C5H5BrClN (Pca21): calculated and measured properties

Volume. Calculations give 12.42 Å³/atom with HSE06+D3(BJ), 12.31 Å³/atom with rVV10, 12.35 Å³/atom with r2SCAN+D3(BJ), 12.64 Å³/atom with PET-OMat-S+D3(BJ) (machine-learned potential) and 12.21 Å³/atom with r2SCAN+rVV10. In the lab it is 12.89 Å³/atom (297 K, diffraction).